{"formula": "TiGe2O6", "sg": "C222", "xc": "AM05", "energy of formation [eV/atom]": -2.01}
{"formula": "AlC₂NbTi₂", "sg": "P3m1", "xc": "DFT (PBEsol)", "remark": "doubtful: it includes the strain energy of another functional's geometry", "energy of formation [eV/atom]": -0.79}
{"formula": "Fe₃Sn₂Ti₃", "sg": "P-6m2", "xc": "DFT (PBEsol)", "energy of formation [eV/atom]": -0.14}
{"formula": "C₃HfNbTa", "sg": "P-3m1", "case": "P-3m1 chemical order, 33% hetero-pairs", "xc": "optB88-vdW", "remark": "doubtful: it includes the strain energy of another functional's geometry", "energy of formation [eV/atom]": -0.81}
{"formula": "AlInSb₂", "sg": "R3m", "xc": "DFT (PBEsol)", "energy of formation [eV/atom]": -0.08}
{"formula": "Ga₃LuO₆", "sg": "Cm", "xc": "rSCAN", "remark": "doubtful: it includes the strain energy of another functional's geometry", "energy of formation [eV/atom]": -2.52}
{"formula": "Ti3WSi4", "sg": "Pmmm", "xc": "MACE-MPA-0 (machine-learned potential)", "energy of formation [eV/atom]": -0.38}
{"formula": "AgClInP", "sg": "P-6m2", "xc": "DFT (PBE)", "energy of formation [eV/atom]": 0.00}
{"formula": "Si₄TaW", "sg": "Cmmm", "xc": "DFT (r2SCAN)", "energy of formation [eV/atom]": -0.33}
{"formula": "Sn₃Th₅", "sg": "P6₃/mcm", "xc": "DFT (r2SCAN)", "energy of formation [eV/atom]": -0.57, "expt.": "formation enthalpy = -510.4 kJ/mol (298 K, direct synthesis calorimetry)"}
{"formula": "Mg3CdSnSiO8", "sg": "R3m", "xc": "DFT (PBE)", "remark": "doubtful: it includes the strain energy of another functional's geometry", "energy of formation [eV/atom]": -2.15}
{"formula": "Cd6S4SeTe", "sg": "P3m1", "xc": "DFT (r2SCAN)", "remark": "doubtful: it includes the strain energy of another functional's geometry", "energy of formation [eV/atom]": -0.71}
{"formula": "N₂VW", "sg": "P6₃/mmc", "xc": "AM05", "remark": "doubtful: it includes the strain energy of another functional's geometry", "energy of formation [eV/atom]": -0.84}
{"formula": "MgN₂Si", "sg": "R3m", "xc": "DFT (PBE)", "energy of formation [eV/atom]": -0.77}
{"formula": "Cd₅HgSe₅Te", "sg": "Cm", "xc": "DFT (PBEsol)", "energy of formation [eV/atom]": -0.46}
{"formula": "CNTa₂", "sg": "Imm2", "xc": "DFT (PBE)", "energy of formation [eV/atom]": -0.72}
{"formula": "6H-CGe", "case": "relaxed from P63mc polymorph 2", "xc": "revPBE", "remark": "doubtful: it includes the strain energy of another functional's geometry", "energy of formation [eV/atom]": 0.50}
{"formula": "SnSiGe2", "sg": "R3m", "xc": "MACE-MPA-0 (machine-learned potential)", "energy of formation [eV/atom]": 0.08}
{"formula": "Al₈CaEu", "sg": "Cmmm", "xc": "DFT (r2SCAN)", "remark": "doubtful: it includes the strain energy of another functional's geometry", "energy of formation [eV/atom]": -0.27}
{"formula": "Al₂C₄Cr₃Ti₃", "sg": "P3m1", "xc": "PET-OMat-S (machine-learned potential)", "energy of formation [eV/atom]": -0.46}
{"formula": "KLaO₆Ti₂", "sg": "Amm2", "xc": "DFT (PBEsol)", "energy of formation [eV/atom]": -3.14}
{"formula": "C₂NTa₃W₃", "sg": "P3", "xc": "MS2", "remark": "doubtful: it includes the strain energy of another functional's geometry", "energy of formation [eV/atom]": -0.37}
{"formula": "Al₃N₂P", "sg": "P3m1", "xc": "RPBE", "energy of formation [eV/atom]": -0.81}
{"formula": "AgCu3O2", "sg": "R-3m", "xc": "DFT (PBEsol)", "energy of formation [eV/atom]": -0.35}